DFT results

DFT-r2SCAN predicts that Tm2CO (C2/c) has a volume of 14.3 Å³/atom.
DFT-r2SCAN gives CaRhAs (P213) a volume of 21.5 Å³/atom.
r²SCAN+rVV10 gives Ni2O(CN2) (P-6m2) a volume of 9.3 Å³/atom.
DFT-HSE06 predicts that orthorhombic CsTlOF2 (No. 36) has a volume of 21.5 Å³/atom.
r²SCAN+U+rVV10 gives Tl2NiCoCl6 (Pmc21) a volume of 23.6 Å³/atom.
r²SCAN+rVV10 predicts that GdO(OH) (Pmn21) has a volume of 12.0 Å³/atom.
DFT-r2SCAN predicts that rhombohedral Ti-Pt-Al compound Ti3Pt3Al2 (No. 166) has a volume of 15.6 Å³/atom.
r²SCAN+rVV10 predicts that trigonal barium cobalt rhodium nitride Ba2CoRhN2 (No. 164) has a volume of 24.5 Å³/atom.
DFT-r2SCAN predicts that rhombohedral potassium chromium sulfide K3Cr4S8 (No. 160) has a volume of 21.3 Å³/atom.
DFT-r2SCAN gives half-Heusler HfRhAs (No. 216) a volume of 18.4 Å³/atom.
DFT-PBE gives hexagonal rubidium lithium telluride RbLiTe (No. 194) a volume of 34.9 Å³/atom.
DFT-r2SCAN gives cubic iron copper indium hydride Fe6CuInH2 (No. 225) a volume of 10.6 Å³/atom.
DFT-r2SCAN gives B2 CuZn a volume of 12.4 Å³/atom. In the lab, CuZn (Pm-3m) shows a volume of 12.77 Å³/atom (diffraction).
DFT-PBEsol gives Ti4Nb13 (I4/m) a volume of 17.2 Å³/atom.
DFT-PBE gives hexagonal Ce-Au-In compound CeAuIn (No. 189) a volume of 24.9 Å³/atom. Measurements on it find a volume of 24.27 Å³/atom (diffraction).
DFT-HSE06 gives rhombohedral lithium aluminum chromium oxide Li2AlCrO4 (No. 166) a volume of 8.3 Å³/atom.